First-principles data

Compound, Space group, Case, experiment, Theory, Remark, Result
stibnite Sb2S3, Pnma, "Ge substituting for Sb (3-fold site), 1 in 16", -, r2SCAN meta-GGA, doubtful: it includes the strain energy of another functional's geometry, energy of substitution 0.78 eV
Lu8CNO6, Fm-3m, -, -, MACE-MPA-0 (machine-learned potential), -, transverse wave speed cT in a polycrystalline solid 2.487 km/s; Debye temperature (elastic) 349.6 K
V5Si (vanadium silicide), "Cmmm, orthorhombic", "(100)-oriented surface, 4.1 Å film", -, r2SCAN meta-GGA, -, mean nearest-neighbour distance 2.424 Å; height difference between the highest and lowest nuclei in the film 2.519 Å; shortest interatomic distance 2.373 Å
Cs2CuMnCl6 (cesium copper manganese chloride), "I4/mmm, tetragonal", "H_i (q = 0), 30-atom cell, from the pure elements", -, DFT (PBEsol), doubtful, E_form 0.50 eV
BaCo2P2O8, R-3, "neutral P-on-Co antisite, 52-atom cell", -, DFT (PBEsol), -, DOS within ~0.4 eV of EF 0.240 states/eV per atom; spin polarisation near the Fermi level -99.95 %; net spin magnetic moment per cell 20 Bohr magnetons; maximum local spin moment 2.505 Bohr magnetons
intermetallic MgYPdAg, "F-43m, cubic", -, -, HSE06 hybrid DFT, -, DOS within ~0.2 eV of EF 0.571 states/eV per atom; Fermi-surface average of vF 6.846 10⁵ m/s
CsNiBr3 (cesium nickel bromide), "P63/mmc, hexagonal", "(11-20)-oriented surface, 7.4 Å film", -, r2SCAN meta-GGA, -, conduction band minimum below the vacuum level 3.96 eV
2H-NbSe2, P63/mmc, "O substituting for Se, 1 in 16", -, rVV10, -, energy of substitution -2.21 eV
ZrIrGe (zirconium iridium germanide), "Pnma, orthorhombic", -, "Debye temperature = 374 K (polycrystal, calorimetric, T^3 term of low-temperature specific heat)", HSE06 hybrid DFT, -, Debye temperature (elastic) 388.2 K
UV2O6 (uranium vanadium oxide), "P-31m, trigonal", "Va_V (q = 0), 27-atom cell", -, DFT (PBEsol), -, average outward displacement of the defect's nearest neighbors 0.171 Å; maximum atomic displacement in the host lattice 0.178 Å
intermetallic Co3Cu2Al2, "R3m, rhombohedral", "(11-20)-oriented surface, 3.9 Å film", -, PBEsol+DMFT, -, largest long-lived d-shell local moment in the paramagnetic state 1.477 Bohr magnetons; largest instantaneous d-shell moment m_inst 1.820 Bohr magnetons; m*/m_band 4.130
intermetallic Rh2Ag3AuZn6, "I4mm, tetragonal", -, -, r2SCAN+SOC, -, mean atomic volume 14.8 Å³/atom
ScGe3 (scandium germanide), "Cmcm, orthorhombic", "Ge_Sc (q = 0), 32-atom cell", -, HSE06 hybrid DFT, -, DOS within ~0.4 eV of EF 0.301 states/eV per atom
ordered Cd0.2Hg0.8Te, "Imm2, orthorhombic", -, "Cd0.2Hg0.8Te (alloy, F-43m): highest zone-centre phonon = 151.5 cm⁻¹ (film, 300 K, far-infrared reflectivity)", DFT (PBEsol), without LO-TO splitting, maximum zone-center phonon frequency (no LO-TO splitting) 147 1/cm
MgMn2O8, P-3m1, -, -, HSE06+D3, doubtful: it relaxed to a cell whose proportions differ from the given one's by over 8%, calculated band gap Eg 3.04 eV
Sr3Fe3Si2SbO14, "P321, trigonal", -, "ordered moment = 4.31 μB (for Fe, 1.8 K, neutron powder diffraction)", r2SCAN+rVV10, not the ground state, maximum local spin moment 3.894 Bohr magnetons
Ba2OHI, "C2/m, monoclinic", "(100)-oriented surface, 6.1 Å film", -, DFT (PBEsol), -, conduction band minimum below the vacuum level 1.79 eV
Pt2Si, I4/mmm, "Bi substituting for Pt, 1 in 32", -, r2SCAN meta-GGA, -, unit-cell parameter a 3.960 Å; lattice parameter c 6.035 Å; average bond length at the dopant site (10 nearest neighbors) 2.842 Å; lattice volume change on a per-atom basis 2.062 %
InVO4-I, -, "P_O (site 1 of 5), 1 in 32", -, DFT (PBEsol), -, energy of substitution 6.02 eV
intermetallic BaPtPd2Ga4, "R-3m, rhombohedral", -, -, DFT (PBEsol), -, DOS within ~0.4 eV of EF 0.394 states/eV per atom
intermetallic Ba2NiZn, "R3m, rhombohedral", -, -, WC, -, single-crystal elastic constant C44 -0.01 GPa
Zr2NiS4, Cm, "neutral Zr vacancy (7-fold site), 35-atom cell, from the pure elements", -, HSE06 hybrid DFT, -, E_form 7.01 eV
WSTe, F-43m, "As substituting for S, 1 in 16", -, DFT (PBEsol), -, DOS within ~0.4 eV of EF 0.611 states/eV per atom
intermetallic TaRuRhGa, "I-4m2, tetragonal", -, -, optB88-vdW, -, DOS within ~0.4 eV of EF 0.332 states/eV per atom
NaInP (sodium indium phosphide), "C2/m, monoclinic", "Ge_P, 1 in 12", -, TASK, -, calculated largest energy gap near the Fermi level 1.086 eV; calculated highest occupied to lowest unoccupied eigenvalue gap 0.000 eV
Cu2SiS2Se, "Imm2, orthorhombic", "(010)-oriented surface, 16.5 Å film", -, vdW-DF-cx, -, E_vac − E_VBM 4.59 eV
Zr3CoSi3 (zirconium cobalt silicide), "C2/m, monoclinic", "Ta_Zr (7-fold site), 1 in 18", -, DFT (PBEsol), -, DOS within ~0.4 eV of EF 0.545 states/eV per atom
Li6Be3Si2Ge, "Imm2, orthorhombic", -, -, DFT (PBEsol), -, bulk modulus K 65 GPa
intermetallic Ru3Sn7, "Im-3m, cubic", "Fe_Sn (7-fold site), 1 in 28", -, HSE06 hybrid DFT, -, maximum local spin moment 3.512 Bohr magnetons
intermetallic V4MoMn5, "P4/mmm, tetragonal", "(110)-oriented surface, 8.1 Å film", -, r2SCAN+rVV10, doubtful: it includes the strain energy of another functional's geometry, surface energy γ 3.65 J/m^2
Cs3K2AgSb2 (cesium potassium silver antimonide), "R-3m, rhombohedral", -, -, r2SCAN+SOC, -, hole effective mass mh* harmonically averaged over directions 1.102 m₀
intermetallic CoPt2Al4, "R-3m, rhombohedral", -, -, PET-OMat-S (machine-learned potential), -, mean atomic volume 14.9 Å³/atom